Computed values

LuAl₃O₆ [R3, #146], +0.75% isotropic strain within the (112̄0) plane | SevenNet-l3i5 (machine-learned potential) | volume 10 Å³ per atom
AlPTe₄ [I222, #23] | PBE+D3(BJ) | volume 30 Å³ per atom
ScTeCl, two-dimensional crystal, uniaxial ε = -1% along the shortest lattice translation | PW91 | calculated band gap 2.0 eV
Na₅YSe₂S₂ [P2₁, #4] | PET-OMat-S (machine-learned potential) | lowest optical phonon at the zone centre (negative if imaginary) 40.25 cm⁻¹
GaPO₄ [I4̄, #82] | r2SCAN meta-GGA | elastic constant C33 58.18 GPa | elastic constant C44 20.37 GPa | Poisson's ratio (Hill average) 0.196 | longitudinal speed of sound in a polycrystal 4.146 km/s | transverse speed of sound in a polycrystal 2.549 km/s | elastic Debye temperature 340.6 K
FeCoB [Ima2, #46], -1% isotropic strain within the (001) plane | DFT (PBE) | lattice constant a 4.170 Å | lattice constant b 5.000 Å | lattice constant c 5.083 Å | density 7.870 g/cm³ | mean distance to the nearest neighbour 2.126 Å | shortest distance from Fe to its first shell of neighbours 2.153 Å
MnCoPdNi [Pmm2, #25], +2% isotropic strain within the (010) plane | DFT (PBEsol) | lattice constant a 2.682 Å | lattice constant b 3.475 Å | lattice constant c 5.303 Å | density 9.374 g/cm³ | mean distance to the nearest neighbour 2.475 Å | shortest distance from Mn to its first shell of neighbours 2.432 Å
Bi₃Sb [Cm, #8], +1.5% [100] uniaxial strain | optB88-vdW | volume 37 Å³ per atom
Ag₃FeP₂O₈ [C2/m, #12] | PBE+U | volume 13 Å³ per atom
AgTlGe₂O₆ [R3̄, #148] | SCAN (remark: doubtful: it includes the strain energy of another functional's geometry) | energy of formation -1.1 eV per atom
MgV6Ge6 [P6/mmm] | DFT (PBE) | energy of formation -0.3 eV per atom
zinc-blende GaN [F-43m] | DFT (PBE) | volume 12 Å³ per atom [measured: GaN (P63mc): volume = 11.52 Å³/atom (diffraction)]
MgO [Fm-3m] | RPBE | volume 10 Å³ per atom [measured: volume = 9.35 Å³/atom (300 K, diffraction)]
Li₂CdZnF₆ [R3, #146], +1.6% [112̄0] uniaxial strain | WC | energy relative to the unstrained cell 0.673 meV/atom | uniaxial stress, positive in tension 1.239 GPa
L12 PtAu₃, [111] axis strained by +1%, remaining dimensions unchanged | RPBE (remark: doubtful: the k-mesh, or the interpolation on it, may be too coarse) | density of states within about 0.2 eV of the Fermi level 0.469 states/eV per atom | mean Fermi velocity 6.720 10⁵ m/s
MoS₂, two-dimensional crystal, -2.4% in-plane biaxial strain | DFT (PBE) | hole mass (harmonic mean over directions) 0.613 m_e | energy relative to the unstrained cell 18.90 meV/atom | mean in-plane stress, positive in tension -4.355 N/m
NiPt [R3̄m, #166] | DFT (PBE) | net moment 0.5 μB per atom [measured: NiPt (disordered, Fm-3m): saturation moment per atom = 0.25 μB (disordered, vibrating sample magnetometer)]
ordered Mg₀.₇₅Zn₀.₂₅O [P4/mmm, #123] | PET-OMAD-S+D3(BJ) (machine-learned potential) | energy relative to the Pmmm structure 0.49 meV/atom
B₄N₃Sb [Cm, #8] | DFT (PBE) | density of states within about 0.2 eV of the Fermi level 0.202 states/eV per atom
CdPO₃ [R3, #146] | DFT (PBEsol) (remark: doubtful) | mean electron mass 1.53 electron masses
rutile WO₂, -1.2% isotropic strain within the (001) plane | PET-OMAD-S (machine-learned potential) | energy relative to the unstrained cell 5.925 meV/atom | mean in-plane stress, positive in tension -6.947 GPa
TlGaPAs [Pmm2, #25], -1% [001] uniaxial strain | DFT (PBEsol) | longest distance from Ga to its first shell of neighbours 2.465 Å | mean transverse strain 0.346 %
ordered Ge₀.₅Si₀.₅O₂ [Cmmm, #65], -2% isotropic strain within the (001) plane | rigid-ion Morse (force field) | volume 9 Å³ per atom
ordered Si₀.₅Ge₀.₅ [Pm, #6] | r2SCAN meta-GGA | transverse speed of sound in a polycrystal 4.003 km/s | elastic Debye temperature 474.3 K
GaAl5Sb6 [Pm] | DFT-LDA (remark: doubtful: it includes the strain energy of another functional's geometry) | energy of formation -0.2 eV per atom
Rb₂SnF₆ [P3̄m1, #164] | PET-MAD-S 1.6 (machine-learned potential) | volume 17 Å³ per atom
AlGaP2 [P-4m2], -3% biaxial strain in the (001) plane | DFT (PBEsol) | volume 20 Å³ per atom
NbO₂ [P6₃/mmc, #194] | PBE+D3(BJ) | lattice constant a 2.962 Å | lattice constant c 9.746 Å | density 5.602 g/cm³ | mean distance to the nearest neighbour 2.075 Å [measured: NbO2 (I41/a): density = 5.9 g/cm³ (X-ray)]
NbBGe2 [P3m1] | DFT-LDA | energy of formation 0.2 eV per atom
Li₄CaCdSn₂ [R3̄m, #166] | DFT (PBE) | volume 21 Å³ per atom
W [Fm-3m] | DFT (PBEsol) (remark: doubtful: the cell is unstable against strain in DFT) | elastic constant C11 72.47 GPa | elastic constant C12 420.8 GPa | elastic constant C44 -139.2 GPa
SnGe3 [P-3m1] | r2SCAN meta-GGA | lowest optical phonon at the zone centre (negative if imaginary) 40.33 cm⁻¹